Simulation summary

[PET-OMat-S (machine-learned potential)] NiFe2 in Fm-3m: bulk modulus B0 = 121 GPa; vs lab value: NiFe2 (alloy, Fm-3m): bulk modulus 101.6 GPa (298 K, adiabatic)